Computed values

[DFT-HSE06] rubidium potassium cadmium telluride (RbKCdTe) [F-43m, no. 216]: calculated band gap Eg = 1.96 eV
[DFT (LDA)] ordered In0.2Ga0.8As [Cm, no. 8] (remark: doubtful: the result may owe much to the strain of another method's geometry): calculated band gap Eg = 0.00 eV; vs experimental value: In0.2Ga0.8As (alloy, F-43m): band gap 1.13 eV (film, 300 K, direct, epitaxial single crystal on (100) GaAs, n = 1e17 to 1e18 cm-3, electroreflectance)
[DFT-r2SCAN] La4IrSeS2 [P2/m], +2.4% uniaxial strain along [001]: calculated band gap Eg = 0.00 eV
[DFT-r2SCAN] intermetallic AgAl4 [R-3m, no. 166]: calculated band gap Eg = 0.00 eV
[DFT-HSE06] beta-Lu2Si2O7: calculated band gap Eg = 6.52 eV; vs experimental value: optical gap 7.15 eV (10 K, exciton peak in synchrotron VUV luminescence excitation)
[DFT-HSE06] VSnS3Se [Ima2, no. 46], +1% isotropic strain within the (001) plane: calculated band gap Eg = 0.00 eV
[PBEsol+DMFT] Re2MoSe4Te2 [P3m1]: calculated band gap Eg = 0.00 eV
[DD-RSH-CAM] BeHgZn2Te2Se2 [P1, no. 1]: calculated band gap Eg = 2.16 eV
[PBEsol+SOC] lithium ruthenium carbide (LiRu3C) [Pm-3m, no. 221]: calculated band gap Eg = 0.00 eV
[LDA (VWN)] potarite (PdHg) [P4/mmm], +4.5% shear strain between [100] and [001]: calculated band gap Eg = 0.00 eV
[DFT-PBEsol] chromium gallium carbide (Cr3GaC2) [P63/mmc, no. 194], ε_[11-20] = -0.5%, uniaxial: calculated band gap Eg = 0.00 eV
[DFT-r2SCAN] scandium tantalum oxide (ScTaO4) [Pnc2, no. 30]: calculated band gap Eg = 4.08 eV
[WC] CaAuMg3 [I4mm]: calculated band gap Eg = 0.00 eV
[DD-RSH-CAM] C5H5Br2N [Pca21, no. 29], P = 3 GPa: calculated band gap Eg = 4.68 eV
[DFT (LDA)] BaIrRhO6 [P312]: calculated band gap Eg = 0.00 eV
[DFT-r2SCAN] barium strontium magnesium oxide (BaSr2Mg3O6) [C2, no. 5], under +4.5% shear between [100] and [010]: calculated band gap Eg = 3.68 eV
[DFT-HSE06] La2Zr2O7 [Fd-3m], at 6 GPa: calculated band gap Eg = 5.65 eV
[r2SCANh] potassium lead cadmium telluride (K2PbCd2Te4) [C2/m, no. 12]: calculated band gap Eg = 1.91 eV
[DFT-r2SCAN] intermetallic NaHg [Pmma, no. 51], under 4 GPa pressure, initially in the Cmcm phase: calculated band gap Eg = 0.00 eV
[r2SCAN+D3(BJ)] aluminum indium selenide (AlIn2Se3) [P1, no. 1]: calculated band gap Eg = 1.40 eV
[DFT-PBEsol] Sn2GeS3 [C2/c, no. 15]: calculated band gap Eg = 0.00 eV
[DFT-PBEsol] ZrCu4Cd [F-43m]: calculated band gap Eg = 0.00 eV
[DFT-PBEsol] intermetallic InBi [P4/mmm, no. 123], P = 2 GPa: calculated band gap Eg = 0.00 eV
[DFT-HSE06] silver zinc scandium sulfide (Ag2ZnSc2S5) [Cm, no. 8]: calculated band gap Eg = 2.59 eV